Calculated properties

ordered CsPbCl$_{1.5}$Br$_{1.5}$ in Cm, #8 was studied in DFT-LDA, where its unit cell dimension a equals 8.086 angstrom, its length of lattice vector b equals 7.951 angstrom, its lattice parameter c equals 11.33 angstrom, its calculated density equals 4.679 g cm⁻³, its ⟨d$_{NN}$⟩ equals 2.983 angstrom and its conventional unit-cell parameter β equals 90.18 deg.
Within r²SCAN, PbZrO3 in Amm2 (+1.6% biaxial strain in the (010) plane) is found to have a direction-averaged hole mass m$_h$ (harmonic mean) of 0.652 m_0, a strain energy per atom of 4.790 meV per atom and a ⟨σ$_∥$⟩ (tension positive) of 3.439 GPa.
HgZnSe2 in P3m1 was studied in GGA-PBEsol, where its lowest ω$_{opt}$(Γ) (< 0 if imaginary) equals 29.59 cm⁻¹.
Within LAK, Mn$_2$NF in R$\bar{3}$m, #166 (remark: not the ground state) is found to have a density of states within about 0.2 eV of the Fermi energy of 0.718 states/eV per atom, a mean Fermi speed of 2.254 10⁵ m/s, a DOS spin polarization near E$_F$ of -24.56 % and a largest local magnetic moment (spin contribution) of 3.441 μ_B.
Within GGA-PBEsol, defect chalcopyrite cadmium indium telluride is found to have a calculated min. direct gap of 0.802 eV. Measurements on it find a smallest direct gap of 1.25 eV (293 K, unpolarized, optical absorption).
diplatinum silicide in P6$_3$/mmc, #194 was studied in GGA-PBEsol (remark: doubtful: it relaxed to a cell whose proportions differ from the given one's by over 8%), where its atomic volume equals 14.5 Å^3/atom. When Pt2Si (I4/mmm) is measured, the volume is 15.49 Å³/atom (diffraction).
Within r²SCAN, rhombohedral Ca2LaRuO6 in R-3 (with the lattice vectors of Sr2LaRuO6) is found to have a magnetic moment per atom of 0.30 Bohr magnetons per atom.
Within PBE+D3(BJ), TiMoS2Se2 in P3m1 is found to have an enthalpy of formation of -0.97 eV/atom.
ordered Zr$_{0.25}$Hf$_{0.75}$Si in Pmm2, #25 (at a pressure of 12 GPa) was studied in GGA-PBE, where its atomic volume equals 16.2 Å^3/atom.
TaNbCo6 in P4/mmm (-2% uniaxial strain along [100]) was studied in GGA-PBEsol, where its lattice parameter c equals 7.218 angstrom, its calculated density equals 11.38 g cm⁻³, its ⟨d$_{NN}$⟩ equals 2.517 angstrom, its shortest Ta nearest-neighbour distance equals 2.519 angstrom, its longest Ta bond length in the first coordination shell equals 2.553 angstrom and its average transverse strain equals 0.677 %.
ordered Hf$_{0.75}$Zr$_{0.25}$ in Pmm2, #25 (at a pressure of 2 GPa) was studied in PET-OMat-S (machine-learned potential), where its atomic volume equals 22.2 Å^3/atom.
LiMgC12 in P6/mmm was studied in r²SCAN, where its C$_{33}$ equals 102.3 GPa, its C$_{44}$ equals 19.56 GPa and its Voigt-Reuss-Hill Poisson ratio ν$_{VRH}$ equals 0.207.